{"formula": "Ge4Si4Ti3Zr", "sg": "C2", "case": "+1% uniaxial strain along [001]", "xc": "PBE", "calculated bandgap [eV]": 0.00}
{"formula": "SnGeO4", "sg": "P2/c", "case": "-3.6% biaxial strain in the (100) plane", "xc": "PBEsol", "static dielectric constant κ": 14.6}
{"formula": "Cu2InO4Sc", "sg": "P-3m1", "case": "+3% biaxial strain in the (0001) plane", "xc": "LDA", "V/N [Å³/atom]": 13.2}
{"formula": "NbO4Sb", "sg": "Cmmm", "xc": "PBEsol", "V/N [Å³/atom]": 13.3, "expt.": "NbO4Sb (Pna21): volume 13.47 Å³/atom (diffraction)"}